Simulation summary

We ran r²SCAN on Fe7NiN2 in I4/mmm and found that its ρ is 7.346 g cm⁻³, its average distance from each atom to its closest neighbor is 2.031 Å, its cell length c is 7.394 Å and its avg. NN distance at the Ni site (2 neighbors) is 1.825 Å.
We ran r²SCAN on FeCu2Sn4 in I4/mmm and found that its ρ is 8.355 g cm⁻³, its average distance from each atom to its closest neighbor is 2.747 Å, its lattice parameter a is 4.597 Å, its cell length c is 12.37 Å and its avg. NN distance at the Sn site (11 neighbors) is 2.968 Å.
We ran GGA-PBEsol on CdHgSeTe in Pm (+1.6% axial strain along [001] at fixed cross-section) and found that its elastic strain energy is 1.664 meV/atom and its axial stress under uniaxial loading (tensile positive) is 1.074 GPa.
We ran r2SCAN+SOC on Ca₂Ag₂Al in Immm and found that its average volume per atom is 23.9 Å3/atom.
We ran CHGNet 0.3.0+D3(BJ) (machine-learned potential) on zinc telluride in P6₃mc (P = 2 GPa) and found that its average volume per atom is 27.3 Å3/atom. In experiments on ZnTe (F-43m) at ambient pressure, the volume is 28.22 Å³/atom (diffraction).
We ran GGA-PBEsol on MgZn₄SeTe₄ in Imm2 and found that its hole effective mass (harmonic mean over directions) is 0.239 m_0, its isotropic shear modulus μ (Hill approximation) is 20.51 GPa, its Young's modulus E in the Hill approximation is 54.02 GPa, its Poisson's ratio from the Hill-averaged bulk and shear moduli is 0.317 and its polycrystalline longitudinal sound velocity is 3.822 km/s.
We ran HSE on NaTlS in P3m1 and found that its average volume per atom is 28.4 Å3/atom.
We ran PET-OMAD-S+D3(BJ) (machine-learned potential) on KYSSe in R3m and found that its isotropic shear modulus μ (Hill approximation) is 30.30 GPa, its Young's modulus E in the Hill approximation is 74.79 GPa, its single-crystal elastic constant C11 is 91.14 GPa, its single-crystal elastic constant C12 is 23.17 GPa, its single-crystal elastic constant C13 is 29.36 GPa and its single-crystal elastic constant C33 is 76.30 GPa.
We ran r²SCAN on w-boron nitride in P6₃mc (uniaxial strain ε = -3% along [112̄0]) (remark: without LO-TO splitting) and found that its highest Γ-point phonon frequency is 1161 cm⁻¹. When unstrained BN (hexagonal, AA' stacking, P63/mmc) is measured, the highest zone-centre phonon is 1366 cm⁻¹ (Raman spectroscopy).
When CdGe₂Cl₆ in C2/m is calculated with r2SCAN+rVV10 (remark: doubtful), the hole effective mass (harmonic mean over directions) is 1.570 m_0.
When MgSiPSb in I212121 (on the lattice of MgSiPAs) is calculated with HSE, the average distance from each atom to its closest neighbor is 2.337 Å and the avg. NN distance at the Sb site (4 neighbors) is 2.567 Å.
When Cd2Be2STe3 in P3m1 is calculated with LDA+U, the average volume per atom is 25.0 Å3/atom.
We ran WC on sodium zinc arsenate in I4̄ and found that its electron effective mass is 0.45 m_0.
We ran r²SCAN on TiSnS₃Se in C2/m and found that its mean density of states in a window of roughly ±0.4 eV centred on EF is 0.150 states/eV per atom.
We ran r²SCAN on EuIr₂Ge₂ in I4/mmm (same cell size and shape as CaIr₂Ge₂) and found that its lowest zone-center optical phonon frequency (negative if imaginary) is 105.5 cm⁻¹.
When MoCo₂B₄ in Immm is calculated with optB88-vdW, the enthalpy of formation is -0.37 eV/atom.